First-principles data

PET-OMAD-S (machine-learned potential) run on BaSiN2 (space group Cmce, orthorhombic), -1% strain applied along the [010] axis finished: volume per atom = 14.9 A^3/atom [experiment: unstrained BaSiN2 (Cmce): volume 15.09 Å³/atom (150 K, diffraction)]